| Crystal | Symmetry | Theory | Cell volume per atom [Å3/atom] | lab value |
|---|---|---|---|---|
| In2GaAlS6 | R3 | DFT-PBE | 20.4 | - |
| δ-NbNi3 | - | PET-OMat-S (machine-learned potential) | 12.4 | volume = 12.44 Å³/atom (diffraction) |
| ZnZrO3 | R3c | DFT-PBEsol | 11.6 | - |
| Pd4Se4TeS3 | P1 | DFT-PBEsol | 20.9 | - |
| diplatinum silicide (Pt2Si) | I4/mmm | DFT-PBE | 15.9 | volume = 15.49 Å³/atom (diffraction) |
| TiGe2O6 | C2/c | DFT-r2SCAN | 12.9 | - |
| silver gallium oxide (AgGaO2) | P3m1 | MACE-MPA-0 (machine-learned potential) | 13.9 | AgGaO2 (Pna21): volume = 13.59 Å³/atom (293 K, diffraction) |
| TaWTe4 | Pmn21 | DFT-PBE | 27.7 | - |
| Ta3Ti | Cmmm | DFT-PBE | 18.0 | - |
| KO4Cl | Pnma | DFT-PBEsol | 15.1 | volume = 14.80 Å³/atom (120 K, diffraction) |
| Be3CdO4 | Amm2 | vdW-DF | 10.1 | - |
| Fe3Ni2 | R-3m | DFT-PBE | 11.6 | - |